DFT results

NaSrVO4 (sodium strontium vanadium oxide) in P21/c, monoclinic by r²SCAN -> volume 14.3 Å³ per atom
rock-salt YAs in Fm-3m by r²SCAN -> volume 24.7 Å³ per atom [lab value: volume = 24.21 Å³/atom (diffraction)]
CsNaCuSe3 (cesium sodium copper selenide) in P-62m, hexagonal by r²SCAN -> volume 32.7 Å³ per atom
LiZnInN2 (lithium zinc indium nitride) in P-4m2, tetragonal by r2SCAN+rVV10 -> volume 11.9 Å³ per atom
AsSeI in C2/m, monoclinic by r²SCAN -> volume 31.0 Å³ per atom [lab value: AsSeI (P21/c): volume = 30.09 Å³/atom (diffraction)]
PBr2Cl11 in C2, monoclinic by r2SCAN+D4 -> volume 31.3 Å³ per atom
thallium tetrafluoroborate in F-43m, cubic by r²SCAN -> volume 18.2 Å³ per atom [lab value: TlBF4 (Pnma): volume = 16.96 Å³/atom (diffraction)]
PbBe(OH)4 in P21, monoclinic by r2SCAN+rVV10 -> volume 8.9 Å³ per atom
LiCuSe (lithium copper selenide) in P4/nmm, tetragonal by HSE -> volume 16.0 Å³ per atom
MnFeS2 in P-4m2 by r²SCAN -> volume 20.1 Å³ per atom
intermetallic Au4In in P21/m, monoclinic by r²SCAN -> volume 18.2 Å³ per atom
BaRu2O6 (barium ruthenium oxide) in P63/mcm, hexagonal by r²SCAN -> volume 14.9 Å³ per atom
Tl2CdGeTe4 in I-42m, tetragonal by r²SCAN -> volume 32.9 Å³ per atom [lab value: volume = 31.08 Å³/atom (175 K, diffraction)]
cesium phosphate in P21/m, monoclinic by GGA-PBE -> volume 22.9 Å³ per atom
Mg6MnO8 in Fm-3m by r2SCAN+U -> volume 9.8 Å³ per atom
Mn4Al5Cr3O16 in P2 by r²SCAN -> volume 10.1 Å³ per atom
Pb2ReO4F3 in Pmn21, orthorhombic by r2SCAN+rVV10 -> volume 15.7 Å³ per atom
KFe2F6 (potassium iron fluoride) in P-31m, trigonal by r2SCAN+rVV10 -> volume 15.2 Å³ per atom
YbScAs (ytterbium scandium arsenide) in I4/mmm, tetragonal by r2SCAN+rVV10 -> volume 22.5 Å³ per atom
Na2ZnSiTe4 in P4/nbm by HSEsol -> volume 27.4 Å³ per atom
As2S in Pmmn, orthorhombic by r2SCAN+rVV10 -> volume 25.3 Å³ per atom
Fe3O4F in Cc by r2SCAN+U -> volume 10.4 Å³ per atom
NaY2InSe4 in C2/m by r2SCAN+rVV10 -> volume 26.8 Å³ per atom
BaNiSi2O6 in C2/c, monoclinic by r2SCAN+U -> volume 12.2 Å³ per atom